| compound | space group | case | experimental value | functional | remark | mean atomic volume [Å^3/atom] |
|---|---|---|---|---|---|---|
| orthorhombic LiAuS | Fddd, orthorhombic | +1% biaxial strain in the (100) plane | unstrained LiAuS (Fddd): volume = 18.69 Å³/atom (153 K, diffraction) | DFT-LDA | - | 17.7 |
| orthorhombic BaHfTi2O7 | Imma, orthorhombic | at 4 GPa | - | r2SCAN meta-GGA | - | 12.1 |
| orthorhombic PtCu4 | Immm, orthorhombic | - | - | EAM (force field) | doubtful: it relaxed to a cell whose proportions differ from the given one's by over 8% | 11.9 |
| hexagonal Mo3ReS8 | P-6m2, hexagonal | - | - | PBE+D3(BJ) | - | 17.1 |
| rhombohedral Zr5Al2C3 | R-3m, rhombohedral | - | - | DFT (PBE) | - | 16.6 |
| AgCuBr2 | P3m1 | - | - | SevenNet-l3i5+D3(BJ) (machine-learned potential) | - | 25.5 |
| trigonal In2GaN2As | P3m1, trigonal | - | - | DFT (PBE) | - | 18.4 |
| tetragonal SnCdO2 | I4mm, tetragonal | - | - | DFT (PBE) | - | 18.9 |
| WSi2 | Fm-3m | - | WSi2 (I4/mmm): volume = 13.48 Å³/atom (diffraction) | DFT (PBE) | - | 17.1 |
| simple cubic bismuth | - | - | Bi (R-3m): volume = 35.39 Å³/atom (diffraction) | RPBE | - | 36.3 |
| orthorhombic TiTaAl4 | Amm2, orthorhombic | - | - | DFT (PBE) | - | 16.1 |
| rock-salt germanium telluride | - | - | volume = 26.81 Å³/atom (diffraction) | PET-OMat-S (machine-learned potential) | - | 27.0 |